Computed values

| Formula | Space group | lab value | Theory | Volume [Å³ per atom] |
|---|---|---|---|---|
| double perovskite LiLa₂SbO₆ | - | volume 12.81 Å³/atom (diffraction) | r2SCAN | 12.9 |
| orthorhombic SrMgO₂ | Pnma | - | r2SCAN | 13.8 |
| Er2O2Se | P-3m1 | volume 16.79 Å³/atom (diffraction) | HSE06 | 16.6 |
| tetragonal Li₆MoN₄ | P4₂/nmc | - | r2SCAN+rVV10 | 9.7 |
| orthorhombic La₄Ni₃Ge | Pmm2 | - | r2SCAN | 23.6 |
| Ti4Tc3Pt | Pmmm | - | r2SCAN | 14.9 |
| tetragonal Sr₆Cu₃N₅ | P4₂mc | volume 19.63 Å³/atom (diffraction) | r2SCAN | 19.5 |
| Ga2VO4 | P4122 | - | r2SCAN+U | 10.4 |
| orthorhombic Cu₂CdSiTeS₃ | Pmn2₁ | - | r2SCAN | 21.2 |
| orthorhombic HgCd₂SeS₂ | Cmc2₁ | - | r2SCAN+rVV10 | 26.3 |
| double perovskite strontium copper tellurate | - | volume 12.49 Å³/atom (diffraction) | r2SCAN+U+rVV10 | 12.4 |
| orthorhombic Ce₂Ru₂In | Cmmm | - | r2SCAN | 22.2 |
| orthorhombic Ba₄S₃Cl | Cmmm | - | r2SCAN | 32.6 |
| monoclinic LiFeMoO₄Cl | P2₁/m | volume 15.05 Å³/atom (diffraction) | r2SCAN+U | 15.4 |
| CaFe6Ga6 | Immm | - | r2SCAN | 14.4 |
| orthorhombic Cs₂Ni₃S₄ | Fmmm | - | r2SCAN | 24.6 |